When trigonal AlCNSi in P3m1 is calculated with HSE06, the calculated least direct gap is 5.41 eV.
When Cu2ZnGeS4 (I-42m) is measured, the band gap is 2.25 eV (stannite, 300 K, direct) and the density is 4.354 g/cm³ (stannite, 300 K, X-ray). We ran HSE06+D3 on stannite Cu2ZnGeS4 in I-42m and found that its calculated least direct gap is 1.86 eV, its calculated band gap with spin-orbit coupling is 1.84 eV, its density is 4.50 g/cm³ and its energy above competing phases is 6 meV/atom.
Experiment gives Gd2SiO5 (P21/c) a band gap of 5.95 eV. When Gd2SiO5 in P21/c is calculated with HSE06, the calculated least direct gap is 6.63 eV.
When antifluorite Li2Se in Fm-3m is calculated with HSE06, the calculated least direct gap is 4.44 eV.
When NaCu3O2 in Ibam is calculated with HSE06, the calculated least direct gap is 2.28 eV, the density is 5.20 g/cm³ and the energy above competing phases is 34 meV/atom.
Measurements on Nd2O7Sn2 (Fd-3m) find a band gap of 3.5 eV (pyrochlore). When cubic Nd2O7Sn2 in Fd-3m is calculated with HSE06 (remark: 4f levels left out), the calculated least direct gap is 4.45 eV.
When monoclinic FeO6Si2Zn in C2/c is calculated with HSE06, the calculated least direct gap is 2.98 eV.
We ran HSE06 on alpha-O4SiTh and found that its calculated least direct gap is 7.00 eV.
When rhombohedral I6Na2Zr in R-3 is calculated with HSE06+D3, the calculated least direct gap is 2.57 eV, the calculated band gap with spin-orbit coupling is 2.21 eV, the density is 4.72 g/cm³ and the energy above competing phases is -2 meV/atom.
We ran HSE06 on monoclinic Cu2GeSTe2 in Cc and found that its calculated least direct gap is 0.65 eV.
When tetragonal BaO7Rb2Ta2 in I4/mmm is calculated with LDA, the calculated least direct gap is 2.41 eV and the calculated band gap with spin-orbit coupling is 2.07 eV.
When triclinic K4MnO4 in P-1 is calculated with r2SCAN+U, the calculated least direct gap is 1.14 eV.
We ran HSE06 on tetragonal ordered Cs0.75Rb0.25O2 in I-42m and found that its calculated least direct gap is 2.57 eV.
When rhombohedral NaO2Tl in R-3m is calculated with HSE06, the calculated least direct gap is 1.95 eV.
We ran HSE06 on orthorhombic AsGeSe in Pnna and found that its calculated least direct gap is 2.42 eV.
When tetragonal ordered ZnGe0.5Si0.5P2 in I-4 is calculated with HSE06, the calculated least direct gap is 2.05 eV and the calculated band gap with spin-orbit coupling is 1.86 eV.
When 6H-BaTcO3 in P63/mmc is calculated with r2SCAN, the calculated least direct gap is 1.65 eV.
As measured, CaAlB3O7 (Cmme) has a density of 3.44 g/cm³ (johachidolite). We ran r2SCANh on CaAlB3O7 in Cmme and found that its calculated least direct gap is 6.89 eV, its density is 3.47 g/cm³ and its energy above competing phases is -7 meV/atom.
When hexagonal AlTe in P63/mmc is calculated with HSE06, the calculated least direct gap is 2.38 eV and the calculated band gap with spin-orbit coupling is 1.33 eV.
Measurements on CaO5SiSn (C2/c) find a density of 4.3 g/cm³ (malayaite). We ran HSE06 on monoclinic CaO5SiSn in C2/c and found that its calculated least direct gap is 5.46 eV, its calculated band gap with spin-orbit coupling is 5.35 eV, its density is 4.51 g/cm³ and its energy above competing phases is 3 meV/atom.
We ran HSE06 on Zn(NO3)2 in Pa-3 and found that its calculated least direct gap is 5.57 eV.
We ran HSE06 on trigonal MgO2Sr in P3121 and found that its calculated least direct gap is 4.94 eV and its calculated band gap with spin-orbit coupling is 4.79 eV.
When monoclinic LaSe2 in P21/c is calculated with HSE06, the calculated least direct gap is 1.25 eV.
When CdZn7Ta8O28 in C2 (no spin) is calculated with r2SCANh, the calculated least direct gap is 5.22 eV and the density is 6.88 g/cm³.
We ran r2SCAN+rVV10 on tetragonal ordered Mg0.5Hg0.5Se in P-4m2 and found that its calculated least direct gap is 1.01 eV.
When InSb3Se6 in P21/m is calculated with r2SCAN+rVV10, the calculated least direct gap is 0.60 eV.
When praseodymium gallium garnet (Ga5O12Pr3) is calculated with HSE06 (remark: 4f levels left out), the calculated least direct gap is 4.88 eV.
When tetragonal Se4SiZn2 in I-42m is calculated with HSE06, the calculated least direct gap is 3.21 eV, the density is 4.63 g/cm³ and the energy above competing phases is 22 meV/atom.
When orthorhombic GeSr2 in Pnma is calculated with HSE06+D3, the calculated least direct gap is 0.70 eV, the calculated band gap with spin-orbit coupling is 0.70 eV, the density is 4.34 g/cm³ and the energy above competing phases is -67 meV/atom.
When trigonal CdMg2O3 in P-3m1 is calculated with HSE06, the calculated least direct gap is 3.81 eV and the calculated band gap with spin-orbit coupling is 3.64 eV.
We ran HSE06 on Ta3O6N in Cm and found that its calculated least direct gap is 3.73 eV and its calculated band gap with spin-orbit coupling is 3.34 eV.
When rhombohedral CaO6Rb2Se2 in R-3m is calculated with HSE06, the calculated least direct gap is 6.01 eV, the calculated band gap with spin-orbit coupling is 5.95 eV, the density is 3.90 g/cm³ and the energy above competing phases is -18 meV/atom.